Calculated properties

## CaTlO3 in Pm-3m
DFT (PBEsol) results
incompressibility: 119 GPa

## CuAl8 in I4/mmm
BEEF-vdW results
cell volume per atom: 15.8 Å³/atom

## RbKCdTe in F-43m
DFT-LDA results
CBM effective mass: 0.34 m_0

## WRu4NiAl2 in R-3m, +1.2% (10-10) biaxial strain
DFT (PBEsol) results
cell volume per atom: 13.5 Å³/atom

## TiFe6Ge4Si2 in P6/mmm
HSEsol results
net spin moment: 0.02 Bohr magnetons per atom

## ScHfGa4 in F-43m
AM05 results
cell volume per atom: 16.6 Å³/atom

## Ca2Ni3P in R-3m
PET-OMat-S (machine-learned potential) results
Hill shear modulus: 37.03 GPa
Young's modulus (Voigt–Reuss–Hill average): 97.91 GPa
elastic modulus C11: 166.7 GPa
elastic modulus C12: 59.57 GPa
elastic modulus C13: 59.63 GPa
elastic modulus C33: 137.3 GPa

## La4CoBi2 in Cmmm
BEEF-vdW results
cell volume per atom: 31.6 Å³/atom

## chalcopyrite CuBSe2, -4.5% (001) biaxial strain
DFT (PBEsol) results
orientationally averaged effective hole mass (harmonic average): 0.319 m_0
median energy of optical excitations: 4.472 eV
strain-induced change in total energy: 34.68 meV per atom
mean in-plane normal stress in the tension-positive convention: -7.829 GPa

## Nb2MoO8 in Cmm2, lattice parameters set to V2MoO8 values
DFT (PBEsol) results
remark: doubtful
orientationally averaged effective hole mass (harmonic average): 2.130 m_0

## Ta5AgIn4 in P4/mmm, at 16 GPa
LAK results
near-Fermi-level density of states (DOS, window half-width ≈ 0.2 eV): 0.464 states/eV per atom

## W4Ta3Mo9 in Pm-3m, +0.8% (110) biaxial strain
DFT (r2SCAN) results
cell volume per atom: 16.2 Å³/atom

## Sc2AgZn in Pmma, +1% (001) biaxial strain
DFT (r2SCAN) results
cell volume per atom: 19.5 Å³/atom

## C3H6N8 in P-1, +2% (001) biaxial strain, out-of-plane dimension fixed
rVV10 results
remark: doubtful
orientationally averaged effective hole mass (harmonic average): 2.989 m_0

## Re4Fe2PtPd3 in P4mm
r2SCAN-L results
remark: doubtful: it includes the strain energy of another functional's geometry
heat of formation: 0.31 eV per atom

## Rb2LiAsF6 in Fm-3m, [001] axis strained uniaxially by -3.6%
DFT (r2SCAN) results
CBM effective mass: 1.43 m_0

## BaCdTiSe4 in P2_1/m, +2% (100) biaxial strain
hybrid DFT (HSE06) results
calculated Eg (direct): 2.562 eV

## Ta4Pd in Fmmm
MACE-MPA-0 (machine-learned potential) results
lowest ω_opt(Γ) (< 0 if imaginary): 42.58 cm-1

## LiVPO5 in Pnma
DFT (PBEsol) results
largest atomic spin magnetic moment: 0.967 Bohr magnetons

## Ca2Au2Cu3 in C2/m
BEEF-vdW results
heat of formation: -0.38 eV per atom

## TiGe in Cmmm
DFT (PBEsol) results
lowest ω_opt(Γ) (< 0 if imaginary): 82.81 cm-1

## SnZrS2Se2, sheet, lattice parameters set to SnGeS2Se2 values
DFT (PBEsol) results
mean NN distance: 2.588 angstrom
thickness between the outermost atoms: 3.366 angstrom
average of the 6 shortest interatomic distances from the Zr site: 2.625 angstrom

## Cr2VNb2N5 in P1, Cm-type ordering
hybrid DFT (HSE06) results
near-Fermi-level density of states (DOS, window half-width ≈ 0.4 eV): 0.126 states/eV per atom
spin polarization near the Fermi level: -28.34 %
largest atomic spin magnetic moment: 2.584 Bohr magnetons

## K2NaGeOF5 in I4mm
DFT (PBEsol) results
cell volume per atom: 14.0 Å³/atom

## D019 Fe3Ge in P63/mmc, -2.4% biaxial strain in the (0001) plane
DFT (PBEsol) results
near-Fermi-level density of states (DOS, window half-width ≈ 0.2 eV): 0.869 states/eV per atom
spin polarization near the Fermi level: -14.40 %
largest atomic spin magnetic moment: 2.022 Bohr magnetons
magnetocrystalline anisotropy per atom (positive favours an easy axis over an easy plane): 0.036 meV per atom
magneto-crystalline anisotropy energy (MAE) per volume (positive values favour an easy axis): 0.514 MJ/m³
orbital moment of the most magnetic element: 0.047 Bohr magnetons
expt.: unstrained Fe3Ge (hexagonal kagome, Mn3Sn type, P63/mmc): ordered moment 2 μB (for Fe)

## Pb2NbIrO6 in P4/mmm, P4/mmm order with 67% unlike pairs
DFT (PBEsol) results
cell volume per atom: 12.8 Å³/atom

## K2SI3Br3 in Fmm2, +2.4% biaxial strain in the (001) plane, other dimensions held
hybrid DFT (HSE06) results
calculated Eg (direct): 1.953 eV

## UBi2O6 in P-3m1, +1.5% (0001) biaxial strain
DFT (PBEsol) results
remark: without LO-TO splitting
highest-frequency Γ mode without LO–TO splitting: 637 cm-1

## Ta5WMo6 in Immm
WC results
near-Fermi-level density of states (DOS, window half-width ≈ 0.4 eV): 0.618 states/eV per atom

## Al3CoNi in P3m1, on the lattice of Al3NiPt
DFT (PBEsol) results
calculated energy gap: 0.00 eV

## CaV2O6 in P4/mmm
hybrid DFT (HSE06) results
calculated Eg (direct): 1.539 eV

## TeSeO4 in Ima2, -1.5% (100) biaxial strain
DD-r2SCANH results
calculated Eg (direct): 4.825 eV